Compound  Space group  Case  experiment  Theory  Result
2H-SiC  P63mc  -1.5% biaxial strain in the (0001) plane  unstrained SiC (P63mc): volume = 10.34 Å³/atom (diffraction)  CHGNet 0.3.0 (machine-learned potential)  atomic volume 10 Å³ per atom
In3As2Sb  #156  -  -  DFT-LDA  atomic volume 30 Å³ per atom
ordered Hf0.5Ti0.5O2  #113  +1% uniaxial strain along [100]  -  DFT (PBE)  harmonic mean of the directional hole effective masses 2.613 mₑ; strain-induced change in total energy 0.467 meV atom⁻¹; longitudinal stress in uniaxial tension (+) or compression (−) 1.412 GPa
RuBiFe2O6  #146  at 3 GPa  -  DFT (PBE)  total magnetic moment per atom 0.1 μB/atom
LiCuO4  #38  -  -  DFT (PBE)  atomic volume 10 Å³ per atom
Si2N2O  Cmc21  -  -  DFT-LDA  electron effective mass m* 0.48 mₑ
WVSi2  #26  -  -  DFT-LDA  total magnetic moment per atom 0.0 μB/atom
InAuS3  #9  -  -  DFT-LDA  electron effective mass m* 0.69 mₑ